How well do first-principles methods describe YNi5 (P6/mmm)?

Volume
- calculated, PET-OMat-S (machine-learned potential): 13.48 Å³/atom
- calculated, SevenNet-l3i5 (machine-learned potential): 13.58 Å³/atom
- calculated, r2SCAN+rVV10: 13.1 Å³/atom
- calculated, r2SCAN meta-GGA: 13.24 Å³/atom
- calculated, MACE-MPA-0 (machine-learned potential): 13.67 Å³/atom
- calculated, rSCAN: 13.18 Å³/atom
- calculated, DFT (PBEsol): 13.02 Å³/atom
- calculated, AM05: 13 Å³/atom
- calculated, DFT (PBE): 13.65 Å³/atom
- calculated, DFT-LDA: 12.59 Å³/atom
- lab: 13.58 Å³/atom (diffraction)
- lab: 13.65 Å³/atom (diffraction)

Lattice constant a
- calculated, DFT (PBEsol): 4.809 Å
- calculated, DFT (PBE): 4.887 Å
- lab: 4.893 Å (hexagonal)
- lab: 4.883 Å (hexagonal)

Debye temperature
- calculated, r2SCAN meta-GGA: 440 K
- lab: 449.8 K (Haucke compound, polycrystal, calorimetric, low-temperature calorimetry)

Band gap
- calculated, r2SCAN meta-GGA: 0.00 eV
- calculated, DFT (PBE): 0.00 eV
- calculated, r2SCAN+rVV10: 0.00 eV
- calculated, LDA (VWN): 0.00 eV
- calculated, DFT (PBEsol): 0.00 eV
- calculated, AM05: 0.00 eV
- calculated, TPSS: 0.00 eV
- calculated, rSCAN: 0.00 eV
- calculated, DFT-LDA: 0.00 eV
- calculated, revPBE: 0.00 eV
- calculated, RPBE: 0.00 eV
- calculated, WC: 0.00 eV
- calculated, vdW-DF-cx: 0.00 eV
- calculated, rev-vdW-DF2: 0.00 eV
- lab: 0 eV (Haucke compound, a metal, no gap)

Formation energy
- calculated, r2SCAN meta-GGA: -0.292 eV/atom
- calculated, DFT-LDA: -0.343 eV/atom
- calculated, DFT (PBEsol): -0.325 eV/atom
- calculated, MACE-MPA-0 (machine-learned potential): -0.318 eV/atom
- calculated, SevenNet-l3i5 (machine-learned potential): -0.342 eV/atom
- calculated, r2SCAN+rVV10: -0.285 eV/atom
- calculated, PET-OMat-S (machine-learned potential): -0.326 eV/atom
- calculated, DFT (PBE): -0.332 eV/atom
- calculated, AM05: -0.309 eV/atom
- lab: -204 kJ/mol, or -0.353 eV/atom (formation enthalpy, 298 K, aluminium solution calorimetry)

Lattice constant c
- calculated, DFT (PBE): 3.961 Å
- calculated, DFT (PBEsol): 3.901 Å
- lab: 3.973 Å (D2d)